compound; symmetry; case; theory; remark; result; measured
VFe₂Sn₃; Cmmm, orthorhombic; -; PET-OMat-S (machine-learned potential); without LO-TO splitting; highest zone-center phonon frequency 290 cm⁻¹; -
MgBeMn2Te4; Cm; +4.5% uniaxial strain along [010]; HSE06; -; computed band gap 2.63 eV; -
rubidium lithium molybdate; P6₃, hexagonal; -; PBEsol; -; formation energy -2.18 eV per atom; -
SrBrCl; Cmmm, orthorhombic; -; rev-vdW-DF2; without LO-TO splitting; highest zone-center phonon frequency 220 cm⁻¹; -
LaNiRhSn2; P4/nmm; -4.5% biaxial strain in the (001) plane, other dimensions held; r²SCAN; -; "energy relative to the unstrained cell 74.02 meV/atom; mean in-plane stress, positive in tension -13.87 GPa"; -
Sc₂InS; R3̄m, rhombohedral; -; r²SCAN; -; "density of states within about 0.2 eV of the Fermi level 0.478 states/eV per atom; mean Fermi velocity 4.397 10⁵ m/s"; -
Mn2FePb; P4/mmm; -; rMS-RPBEl; -; net magnetic moment 2.26 μB per atom; -
C7H7BrN2S; P-1; at 2 GPa; rVV10; -; volume 10.4 Å³ per atom; C7H7BrN2S (P-1) at ambient pressure: volume 11.90 Å³/atom (100 K, diffraction)
Ge2S3Se; -; sheet, on the lattice of Sn2S3Se; r²SCAN; -; computed smallest direct gap 0.855 eV; -
Co₄Ni₃Ag; P2/m, monoclinic; -; PBEsol; -; "density of states within about 0.2 eV of the Fermi level 1.091 states/eV per atom; spin polarisation near the Fermi level -72.31 %; largest spin moment on one atom 1.711 μB"; -
TiPdNi₄; F4̄3m, cubic; +1.2% axial strain in the [001] direction; PET-OMat-S (machine-learned potential); -; "energy relative to the unstrained cell 1.167 meV/atom; uniaxial stress, positive in tension 2.522 GPa"; -
Na₂InBO₄; I4̄, tetragonal; -; SevenNet-l3i5 (machine-learned potential); -; bulk modulus 82 GPa; -
TaVW₆; Cmmm, orthorhombic; -; HSE06; doubtful; density of states within about 0.2 eV of the Fermi level 0.319 states/eV per atom; -
FeAu₃F₇; Cmmm, orthorhombic; -; r²SCAN; -; volume 16.2 Å³ per atom; -
Mg₂TeO₅; C2/c, monoclinic; -; MACE-MPA-0 (machine-learned potential); -; volume 11.4 Å³ per atom; -
NiAuAgIn₂; P3m1, trigonal; -1% axial strain in the [112̄0] direction; r²SCAN; -; "density of states within about 0.2 eV of the Fermi level 0.457 states/eV per atom; energy relative to the unstrained cell 0.253 meV/atom; uniaxial stress, positive in tension -0.323 GPa"; -
Mo₂Al₃; I4/mmm, tetragonal; (001) in-plane biaxial strain of +2.4%, no out-of-plane cell relaxation; HISS; -; computed band gap 0.00 eV; -
Ca₈Te₃SeH₈; C2/m, monoclinic; -; AM05; doubtful: it includes the strain energy of another functional's geometry; formation energy -0.99 eV per atom; -
Fe3CoNi4; C2/m; -; PBEsol; -; mean distance from the Ni site to its 12 nearest neighbours 2.472 Å; -
NbRuCo₄; F4̄3m, cubic; biaxially strained by -0.75% in the (111) plane; PBEsol+DMFT; -; "largest lasting moment of a d shell in the paramagnet 0.510 μB; largest instantaneous moment of a d shell 1.740 μB; mass enhancement of the quasiparticles 1.672"; -
Nb₃WMo₄; P4/mmm, tetragonal; -; MACE-MPA-0 (machine-learned potential); -; "elastic constant C44 59.31 GPa; Poisson's ratio (Hill average) 0.351; longitudinal speed of sound in a polycrystal 6.172 km/s; transverse speed of sound in a polycrystal 2.953 km/s; elastic Debye temperature 387.4 K"; -
Cu₇Tl; Fm3̄m, cubic; -; LDA; -; density of states within about 0.2 eV of the Fermi level 0.234 states/eV per atom; -
ScTa5; P-62m; at 1 GPa; PET-OMAD-S (machine-learned potential); -; enthalpy relative to the Cm structure 37.03 meV/atom; -
CoRuAl; I4mm, tetragonal; -; PBEsol; -; lowest optical phonon at the zone centre (negative if imaginary) 227.2 cm⁻¹; -